{"formula": "Bi2LuO4Cl", "sg": "P4/mmm, No. 123", "measured": "volume = 16.18 Å³/atom (diffraction)", "xc": "DFT (PBEsol)", "volume [Å³/atom]": 16.1}
{"formula": "2H-SnS2", "sg": "P-3m1, No. 164", "case": "(0001)-plane biaxial strain: +0.5%", "xc": "PBE+D3(BJ)", "volume [Å³/atom]": 22.7}
{"formula": "SnAu5", "sg": "F-43m", "measured": "SnAu5 (R32): volume = 17.88 Å³/atom (diffraction)", "xc": "r2SCAN meta-GGA", "volume [Å³/atom]": 19.7}
{"formula": "cubic BiLi3", "xc": "PET-OMAD-S (machine-learned potential)", "volume [Å³/atom]": 18.4}
{"formula": "Ru3Al", "sg": "Fm-3m", "xc": "DFT (PBE)", "volume [Å³/atom]": 14.0}
{"formula": "rock-salt MgS", "sg": "Fm-3m", "measured": "volume = 17.61 Å³/atom (diffraction)", "xc": "optB88-vdW", "volume [Å³/atom]": 17.7}
{"formula": "ilmenite-type MgSnO3", "sg": "R-3", "xc": "PET-OMAD-S (machine-learned potential)", "volume [Å³/atom]": 11.3}
{"formula": "AlTi2C MAX phase", "sg": "P6_3/mmc, No. 194", "xc": "DFT-LDA", "volume [Å³/atom]": 13.3}